Simulation summary

Compound, Symmetry, System, Functional, Result, measured
Cs2Te3, Cmc2_1, -, DFT-PBEsol, calculated band gap 0.52 eV, -
NbRu, R-3m, -, PW91, V/N 16.1 Å³ per atom, NbRu (P4/mmm): volume 15.88 Å³/atom (diffraction)
NbOBrI, -, atomically thin sheet, DFT-PBE, electron effective mass m* 0.67 m0, -
TaWMo2P4, Pmm2, -, MACE-MPA-0 (machine-learned potential), shear modulus (VRH average) 137.2 GPa; isotropic Young's modulus in the Voigt–Reuss–Hill (VRH) scheme 346.4 GPa, -